First-principles data

According to revTPSS, trigonal Hf2LiCl6 [No. 162] (at 0.5 GPa) has a density of states within about 0.2 eV of the Fermi level of 0.776 states/eV per atom. At the HSE06 level, MgCdGe [F-43m] (+1.5% uniaxial strain along [111]) shows a volume of 22.4 Å³/atom. At the vdW-DF2 level, monoclinic Al4CuSb4Te [No. 8] shows a density of states within about 0.2 eV of the Fermi level of 0.325 states/eV per atom. According to LDA, AsFI2 [Cm] (remark: doubtful) has a hole mass (harmonic mean over directions) of 0.392 m_e. At the HSEsol level, BaPtAl2 [Cmcm] shows a calculated band gap of 0.00 eV. According to HISS, CaCrF6 [R-3] (remark: doubtful: it relaxed to a cell whose proportions differ from the given one's by over 8%) has a calculated band gap of 4.57 eV. At the r²SCAN level, orthorhombic Ag2Co3Rh [No. 38] shows a formation energy of 0.32 eV/atom. According to WC, rhombohedral Ni4SrO8 [No. 166] has a magnetic moment of 0.13 μB/atom. According to SevenNet-0 (machine-learned potential), tetragonal Ti2FeGe2 [No. 127] has a shear modulus (Hill average) of 28.06 GPa, a Young's modulus (Hill average) of 77.63 GPa, an elastic constant C11 of 121.1 GPa, an elastic constant C12 of 115.6 GPa, an elastic constant C13 of 91.41 GPa and an elastic constant C33 of 161.0 GPa. According to B3LYP, rhombohedral In2CdCs4Cl12 [No. 166] has a calculated smallest direct gap of 3.436 eV. According to PBEsol, hexagonal Ti2CSb [No. 194] has a density of states within about 0.2 eV of the Fermi level of 0.666 states/eV per atom, a shear modulus (Hill average) of 62.94 GPa, a Young's modulus (Hill average) of 165.8 GPa, an elastic constant C11 of 217.9 GPa, an elastic constant C12 of 152.0 GPa and an elastic constant C13 of 92.77 GPa. According to HSE06, V3Al [P63/mmc] has a formation energy of -0.14 eV/atom. At the LDA level, orthorhombic N [No. 71] (at 6 GPa) (remark: doubtful: it relaxed to a cell whose proportions differ from the given one's by over 8%) shows a volume of 11.9 Å³/atom. According to r²SCAN, rhombohedral TiCaCl6 [No. 166] has a hole mass (harmonic mean over directions) of 4.675 m_e. At the LDA level, hexagonal CdTe shows a volume of 33.5 Å³/atom. As measured, CdTe (F-43m) has a volume of 34.01 Å³/atom (diffraction). According to EAM (force field), NiMo7 [P4/mmm] has a volume of 15.3 Å³/atom. At the HSE06 level, orthorhombic HfGe7N8O4 [No. 44] (remark: doubtful) shows a formation energy of -0.51 eV/atom. At the vdW-DF level, trigonal Cd2PtY3 [No. 164] shows a calculated band gap of 0.00 eV. At the WC level, Co3Zn4 [R-3m] shows a spin polarisation near the Fermi level of -55.43 % and a largest spin moment on one atom of 1.720 μB. At the HSE06 level, tetragonal Lu5Se4P [No. 139] shows a volume of 22.1 Å³/atom. According to r²SCAN, La2O2Cl5 [Cmmm] has a volume of 49.6 Å³/atom. According to r²SCAN, orthorhombic Pd4RuFe5 [No. 65] (-2% biaxial strain in the (100) plane) has a density of states within about 0.2 eV of the Fermi level of 0.794 states/eV per atom, a spin polarisation near the Fermi level of -24.89 % and a largest spin moment on one atom of 3.153 μB. According to LDA, rhombohedral Sn6AgPd [No. 148] has a density of states within about 0.2 eV of the Fermi level of 0.451 states/eV per atom. According to LDA, orthorhombic Ag3Mg [No. 59] has a density of states within about 0.2 eV of the Fermi level of 0.272 states/eV per atom.